Calculated properties

Q: What does BEEF-vdW give for VIr2Rh [P4/mmm] (-1% biaxial strain in the (110) plane)?
A: The density of states within about 0.2 eV of the Fermi level is 0.566 states/eV per atom, the mean Fermi velocity is 4.760 10⁵ m/s, the energy relative to the unstrained cell is 5.844 meV/atom and the mean in-plane stress, positive in tension is -6.619 GPa.

Task: estimate the BEEF-vdW result for FeRuCuAl$_{3}$ [I4/mmm, #139].
Answer: energy of formation -0.43 eV/atom

Task: estimate the r2SCAN+D3(BJ) result for HfSn$_{3}$SSe$_{7}$ [P3m1, #156] (+2.4% biaxial strain parallel to (0001)).
Answer: volume 26.4 Å³/atom

Task: estimate the vdW-DF-cx result for Ag$_{2}$CuAuSb$_{2}$ [P$\bar{4}$m2, #115].
Answer: density of states within about 0.4 eV of the Fermi level 0.301 states/eV per atom and highest zone-centre vibration of the computed cell 177.1 cm⁻¹

Task: estimate the optB88-vdW result for Sr2PtH4 [I4/mmm] (+2% biaxial strain in the (001) plane).
Answer: energy relative to the unstrained cell 3.441 meV/atom and mean in-plane stress, positive in tension 1.814 GPa

Q: What does PET-OMat-S (machine-learned potential) give for Ba₂AuN [#166]?
A: The elastic constant C44 is 19.32 GPa, the Poisson's ratio (Hill average) is 0.301, the longitudinal speed of sound in a polycrystal is 2.822 km/s, the transverse speed of sound in a polycrystal is 1.505 km/s and the elastic Debye temperature is 161.9 K.

Task: estimate the DFT-PBEsol result for CdIn$_{2}$GeSb$_{3}$As [Cm, #8].
Answer: bulk modulus 48 GPa

Task: estimate the rMS-RPBEl result for KInMoWO$_{8}$ [P3m1, #156].
Answer: volume 20.0 Å³/atom

Task: estimate the DFT-PBEsol result for BaMnSb [P4/nmm] (remark: not the ground state).
Answer: density of states within about 0.2 eV of the Fermi level 0.727 states/eV per atom, spin polarisation near the Fermi level -80.78 %, shear modulus (Hill average) 18.16 GPa, Young's modulus (Hill average) 47.48 GPa, elastic constant C11 81.46 GPa and elastic constant C12 15.04 GPa

Task: estimate the r2SCAN+rVV10 result for Zr$_{2}$Ta$_{2}$SiGe [Imma, #74] (remark: doubtful: it includes the strain energy of another functional's geometry).
Answer: energy of formation -0.74 eV/atom

Task: estimate the PET-MAD-S 1.6 (machine-learned potential) result for CaNb2O6 [C2/m].
Answer: volume 13.7 Å³/atom
When CaNb2O6 (Pbcn) is measured, the volume is 12.41 Å³/atom (diffraction).

Task: estimate the DFT (LDA) result for ScTi$_{2}$Zn$_{6}$ [P6/mmm, #191].
Answer: density of states within about 0.2 eV of the Fermi level 0.848 states/eV per atom